compound  symmetry  system  theory  result  measured
La2Sc3 intermetallic  R-3m, no. 166  Zr(Sc) (next to 3 La and 9 Sc), 1 out of 21  DFT-HSE06  D(E) averaged from about 0.4 eV below to about 0.4 eV above E_F 1.010 states/eV per atom  -
barium palladium gold boride Ba2Pd6AuB  R-3m, no. 166  neutral V(B), 40-atom supercell  DFT-HSE06  D(E) averaged from about 0.4 eV below to about 0.4 eV above E_F 0.221 states/eV per atom  -
calcium iridium rhodium germanide Ca2IrRhGe4  Amm2, no. 38  -  vdW-DF-cx  D(E) averaged from about 0.4 eV below to about 0.4 eV above E_F 0.429 states/eV per atom  -
tin antimonide SnSb3  Pmm2, no. 25  neutral V(Sn), 32-atom supercell  DFT-HSE06  D(E) averaged from about 0.4 eV below to about 0.4 eV above E_F 0.320 states/eV per atom  -
IrNi3Si4  R3  Mn substituting for Ni, 1 in 12  DFT-PBEsol  D(E) averaged from about 0.4 eV below to about 0.4 eV above E_F 0.316 states/eV per atom  -
titanium copper oxide Ti4Cu2O  Fd-3m, no. 227  Ta(Cu), 1 out of 8  DFT-r2SCAN  D(E) averaged from about 0.4 eV below to about 0.4 eV above E_F 0.650 states/eV per atom; DOS spin polarization near E_F -7.43 %; net spin magnetic moment per cell 6.678 μB; maximum spin magnetic moment on a single atom 0.495 μB  -
Ti3GeN2  P63/mmc  neutral Ge vacancy, 48-atom cell  DFT (LDA)  D(E) averaged from about 0.4 eV below to about 0.4 eV above E_F 0.511 states/eV per atom  -
Ti2BN  Cmcm  neutral B-on-N antisite, 32-atom cell  DFT (LDA)  D(E) averaged from about 0.4 eV below to about 0.4 eV above E_F 0.351 states/eV per atom  -
LaAu2AgAl2 intermetallic  P-3m1, no. 164  neutral V(Ag), 24-atom supercell  DFT-HSE06  D(E) averaged from about 0.4 eV below to about 0.4 eV above E_F 0.430 states/eV per atom  -
HfTiPt9In intermetallic  I4/mmm, no. 139  -  OFR2  D(E) averaged from about 0.4 eV below to about 0.4 eV above E_F 0.414 states/eV per atom  -
Ca2IrPd3Ga4 intermetallic  P-4m2, no. 115  -  DFT-r2SCAN  D(E) averaged from about 0.4 eV below to about 0.4 eV above E_F 0.401 states/eV per atom  -
titanium platinum silicide Ti3Pt2Si3  Cmcm, no. 63  Ta(Ti) (15-fold site), 1 out of 18  DFT-PBEsol  D(E) averaged from about 0.4 eV below to about 0.4 eV above E_F 0.567 states/eV per atom  -
strontium palladium nickel arsenide Sr2PdNiAs4  Pm, no. 6  Pt(Pd), 1 out of 4  HSE03  D(E) averaged from about 0.4 eV below to about 0.4 eV above E_F 0.323 states/eV per atom  -
MnSn2  I4/mcm  -  DFT-PBEsol  D(E) averaged from about 0.4 eV below to about 0.4 eV above E_F 0.604 states/eV per atom; DOS spin polarization near E_F -28.39 %; maximum spin magnetic moment on a single atom 2.266 μB  ordered moment 2.33 μB (for Mn)
Hf6Zr2N  Fm-3m  -  DFT-HSE06  D(E) averaged from about 0.4 eV below to about 0.4 eV above E_F 0.781 states/eV per atom  -
Zn3Ga2Ge3N8  Cmm2, no. 35  In(Ga) (site 1 of 2), 1 out of 4  r2SCAN+SOC  D(E) averaged from about 0.4 eV below to about 0.4 eV above E_F 0.055 states/eV per atom  -
HfIrCu4 intermetallic  F-43m, no. 216  neutral V(Cu), 24-atom supercell  DFT-r2SCAN  D(E) averaged from about 0.4 eV below to about 0.4 eV above E_F 0.594 states/eV per atom  -
cobalt aluminum silicide Co2AlSi2  P-3m1, no. 164  Be(Si), 8.33% Be substitution  DFT-PBEsol  D(E) averaged from about 0.4 eV below to about 0.4 eV above E_F 0.431 states/eV per atom  -
Au7Zn intermetallic  Fm-3m, no. 225  Ga(Zn), 1 out of 4  DFT-HSE06  D(E) averaged from about 0.4 eV below to about 0.4 eV above E_F 0.260 states/eV per atom  -
magnesium lanthanum silicide MgLa2Si2  P4/mbm, no. 127  -  LAK  D(E) averaged from about 0.4 eV below to about 0.4 eV above E_F 0.314 states/eV per atom  -
titanium molybdenum boride TiMoB4  P6/mmm, no. 191  -  MS-PBEl  D(E) averaged from about 0.4 eV below to about 0.4 eV above E_F 0.342 states/eV per atom  -
Mg2Zr3Pd3 intermetallic  P6_3/mcm, no. 193  neutral V(Pd), 32-atom supercell  DFT-PBEsol  D(E) averaged from about 0.4 eV below to about 0.4 eV above E_F 0.846 states/eV per atom  -
rock-salt ScP  Fm-3m  neutral P vacancy, 32-atom cell  DFT-PBEsol  D(E) averaged from about 0.4 eV below to about 0.4 eV above E_F 0.251 states/eV per atom  -
ruthenium nickel boride Ru2NiB2  P4/mbm, no. 127  Co(Ru), 1 out of 16  DFT-HSE06  D(E) averaged from about 0.4 eV below to about 0.4 eV above E_F 0.426 states/eV per atom  -
Sr2Au4Ge3As  P-4m2, no. 115  -  HSE12s  D(E) averaged from about 0.4 eV below to about 0.4 eV above E_F 0.338 states/eV per atom  -
titanium rhodium silicide Ti2RhSi2  P4/mbm, no. 127  -  MS-PBEl  D(E) averaged from about 0.4 eV below to about 0.4 eV above E_F 0.498 states/eV per atom  -
Ru2Al3 intermetallic  I4/mmm, no. 139  Cu(Ru), 1 out of 10  rVV10  D(E) averaged from about 0.4 eV below to about 0.4 eV above E_F 0.289 states/eV per atom  -
Y4Ni2Ru2Ga  Cm  -  DFT-r2SCAN  D(E) averaged from about 0.4 eV below to about 0.4 eV above E_F 0.692 states/eV per atom; ΔH_mix relative to Y4Ni4Ga (C2/m) and Y4Ru4Ga (C2/m) -20.11 meV/atom  -
Zr7TaC4N4  Pm, no. 6  Bi(Zr) (site 3 of 7), 1 out of 21  optPBE-vdW  D(E) averaged from about 0.4 eV below to about 0.4 eV above E_F 0.309 states/eV per atom  -
Pt9ZnSn2 intermetallic  P4/mmm, no. 123  -  OFR2  D(E) averaged from about 0.4 eV below to about 0.4 eV above E_F 0.554 states/eV per atom  -
strontium zinc aluminum germanide Sr2Zn4AlGe3  P-4m2, no. 115  neutral B(i), 30-atom supercell  HISS  D(E) averaged from about 0.4 eV below to about 0.4 eV above E_F 0.176 states/eV per atom  -
Ir5Sn7 intermetallic  I4mm, no. 107  Bi(Sn) (site 1 of 3), 1 out of 21  mBEEF  D(E) averaged from about 0.4 eV below to about 0.4 eV above E_F 0.341 states/eV per atom  -